{"formula": "Sc4Se3Te3", "sg": "Cm, monoclinic", "xc": "r²SCAN+D3(BJ)", "hole effective mass (harmonic mean over directions) [mₑ]": 0.358}
{"formula": "Rb3KBr4F4", "sg": "Amm2, orthorhombic", "xc": "r2SCAN meta-GGA", "hole effective mass (harmonic mean over directions) [mₑ]": 2.055, "highest Γ-point phonon frequency of the simulation cell [1/cm]": 291.6, "E_mix (ref. KBrF and RbBrF, both I4/mmm) [meV per atom]": 3.637}
{"formula": "Cs3AuSeS", "sg": "R3c, rhombohedral", "xc": "r²SCAN+D3(BJ)", "hole effective mass (harmonic mean over directions) [mₑ]": 2.006}
{"formula": "KRbCl2F2", "sg": "Cmcm, orthorhombic", "xc": "r²SCAN+D4", "remark": "doubtful", "hole effective mass (harmonic mean over directions) [mₑ]": 3.223}
{"formula": "yttrium tantalate", "sg": "Cmc21, orthorhombic", "xc": "GGA-PBEsol", "hole effective mass (harmonic mean over directions) [mₑ]": 2.095, "G_H [GPa]": 71.54, "Young's modulus (Voigt–Reuss–Hill average) [GPa]": 175.8, "polycrystalline Poisson's ratio ν (Hill average)": 0.229, "polycrystalline P-wave velocity [km/s]": 5.362, "experimental value": "YTaO4 (P2/c): Young's modulus = 182 GPa (film, nanoindentation)"}
{"formula": "NaPbSeCl", "sg": "R3m", "xc": "DFT-LDA", "hole effective mass (harmonic mean over directions) [mₑ]": 0.750}
{"formula": "NaCd2InSe2S2", "sg": "Fmm2, orthorhombic", "xc": "GGA-PBEsol", "hole effective mass (harmonic mean over directions) [mₑ]": 0.366, "G_H [GPa]": 11.94, "Young's modulus (Voigt–Reuss–Hill average) [GPa]": 32.80, "highest Γ-point phonon frequency of the simulation cell [1/cm]": 300.6, "E_mix (ref. NaCd2InS4 and NaCd2InSe4, both I-42m) [meV per atom]": 2.545, "polycrystalline Poisson's ratio ν (Hill average)": 0.373}
{"formula": "K3HCl2", "sg": "P-3m1", "xc": "r2SCAN meta-GGA", "remark": "doubtful", "hole effective mass (harmonic mean over directions) [mₑ]": 5.408}
{"formula": "BeCd4S5", "sg": "I-4m2, tetragonal", "xc": "TASK", "hole effective mass (harmonic mean over directions) [mₑ]": 0.486}
{"formula": "YScSb2O8", "sg": "I-4m2, tetragonal", "xc": "mBJ", "remark": "doubtful", "hole effective mass (harmonic mean over directions) [mₑ]": 2.109}
{"formula": "K2PdF3Br", "sg": "Amm2, orthorhombic", "xc": "HSE06 hybrid DFT", "remark": "doubtful", "hole effective mass (harmonic mean over directions) [mₑ]": 1.358}
{"formula": "B2NP", "sg": "I-42d, tetragonal", "xc": "AM05", "hole effective mass (harmonic mean over directions) [mₑ]": 0.976}
{"formula": "CsRbLi2Mg2O4", "sg": "Cm, monoclinic", "xc": "TASK", "remark": "doubtful", "hole effective mass (harmonic mean over directions) [mₑ]": 3.083}
{"formula": "RbKNaTiOF5", "sg": "Imm2, orthorhombic", "xc": "GGA-PBEsol", "remark": "doubtful", "hole effective mass (harmonic mean over directions) [mₑ]": 3.864}
{"formula": "NaCdPSe4", "sg": "I-4, tetragonal", "xc": "mBJ", "hole effective mass (harmonic mean over directions) [mₑ]": 1.786}
{"formula": "MgZnSi2SbP3", "sg": "P1, triclinic", "xc": "r2SCAN meta-GGA", "hole effective mass (harmonic mean over directions) [mₑ]": 0.278, "E_mix (ref. MgZnSi2P4 and MgZnSi2Sb4, both I-4) [meV per atom]": 38.47}